DFT results

* GeO₂ (germania) in C2/c: hybrid DFT (HSE06) calculated band gap Eg 5.5 eV; vs expt.: GeO2 (rutile, P42/mnm): band gap = 4.68 eV (10 K, optical absorption)
* W₂Fe₃Si in P6₃/mmc: DFT (r2SCAN) net spin moment 1.2 μB/atom
* K₁₆Cd₈Te₁₅ in P1: a fit to the RPA's screening (on r²SCAN's bands) screening wavenumber 1.09 Å⁻¹
* SrAl2S4 in C2/c: DFT (r2SCAN) cell volume per atom 25 A^3/atom